How well do first-principles methods describe KEuSiS4 (P21)?

Band gap: lab: 1.72 eV | calculated: r²SCAN+U, with Eu³⁺ and U = 5 eV, on the r²SCAN structure 0.22 eV; B3LYP 1.26 eV; LAK, on the r²SCAN structure 0.08 eV; PBEsol 0.00 eV; LDA 0.00 eV; r2SCAN 0.06 eV; r²SCAN+D4 0.00 eV; PBE0 1.87 eV; HSE06, on the r²SCAN structure 0.99 eV; r²SCANh 0.68 eV; HSE06 1.01 eV; BLYP 0.00 eV; optB86b-vdW 0.00 eV; PBE 0.00 eV
Volume: lab: 24.64 Å³/atom (170 K, diffraction) | calculated: PBE 26.58 Å³/atom; r²SCAN+D3 24.91 Å³/atom; r²SCANh 25.68 Å³/atom; PBE0 25.85 Å³/atom; r2SCAN 25.85 Å³/atom; LAK 25.95 Å³/atom; RPBE 28.7 Å³/atom; LDA 22.75 Å³/atom; PBE+D3 24.44 Å³/atom; HSE06 25.92 Å³/atom; r²SCAN0 25.35 Å³/atom; vdW-DF2 27.25 Å³/atom; r²SCAN+rVV10 24.97 Å³/atom; PBEsol 24.62 Å³/atom